Simulation summary

AFQMC on the volume (against r2SCAN) run on rhombohedral CaZrN2 (space group R-3m) finished: relative change in cell volume on going from DFT to auxiliary-field QMC = -0.2 %
r2SCAN+rVV10 run on VCl2 (space group Fd-3m) finished: volume per atom = 21.1 Å³/atom
r2SCAN+U run on orthorhombic nickel orthoarsenate finished: ρ_calc = 5.52 g/cc, energy above the convex hull of competing phases = -27 meV per atom [experiment: Ni3(AsO4)2 (xanthiosite, P21/c): density = 5.2 g/cm³]
r2SCAN+rVV10 run on orthorhombic Cs3Au3P2 (space group Cmce) finished: ρ_calc = 6.72 g/cc, energy above the convex hull of competing phases = 13 meV per atom, atomization energy per atom = 3.19 eV/atom
r2SCAN run on ZnMnF4 (space group I41md) finished: ρ_calc = 4.43 g/cc, atomization energy per atom = 4.11 eV/atom
r2SCAN run on spinel MgRh2O4 finished: volume per atom = 11.2 Å³/atom [experiment: volume = 11.08 Å³/atom (diffraction)]
r2SCAN+rVV10 run on tetragonal RbZn4Sb3 (space group P4/mmm) finished: magnetization M = 0.00 μ_B/atom
PBEsol run on tetragonal CaHg2CdF6 (space group P4/nmm) finished: ΔHf = -2.27 eV/atom
r2SCAN run on cubic Mn2TaGa (space group Fm-3m) finished: bulk modulus B = 114 GPa
r2SCAN run on orthorhombic La2Pt2Zn (space group Immm) finished: shear modulus G = 28 GPa, modulus of elasticity in tension = 77 GPa
r2SCAN run on cubic LiCa7 (space group Im-3m) finished: theoretical band-gap energy = 0.00 eV
r2SCAN+U+rVV10 run on orthorhombic Ra2CrWO6 (space group Cmc21) finished: magnetization M = 0.00 μ_B/atom
r2SCAN run on tetragonal CaMnZnGe2 (space group I-4m2) finished: magnetization M = 0.75 μ_B/atom
the RPA on formation and cohesion (on PBEsol's orbitals) run on Mn5Si3-type Y5Si3 finished: formation energy in the random phase approximation = -0.78 eV/atom, RPA atomization energy per atom = 4.92 eV/atom
r2SCAN run on stannite-type copper cobalt germanium sulfide finished: ρ_calc = 4.43 g/cc, energy above the convex hull of competing phases = -6 meV per atom, atomization energy per atom = 3.98 eV/atom [experiment: density = 4.348 g/cm³ (tetragonal, from X-ray lattice parameters)]
r2SCAN run on tetragonal CoPd4Be5 (space group P4/mmm) finished: shear modulus G = 102 GPa, modulus of elasticity in tension = 260 GPa